Calculated properties

LaZr2CoIr in Cmcm by BEEF-vdW → average volume per atom 22 Å³ per atom
Ti3O in Cmmm by HSEsol → average volume per atom 13 Å³ per atom [observed: Ti3O (P-31c): volume 13.72 Å³/atom (diffraction)]
HgMg4S5 in I-4m2 by PET-MAD-S 1.6+D3(BJ) (machine-learned potential) → average volume per atom 23 Å³ per atom
Ga2AlIn2Sb5 in R3m by r2SCANh → average volume per atom 31 Å³ per atom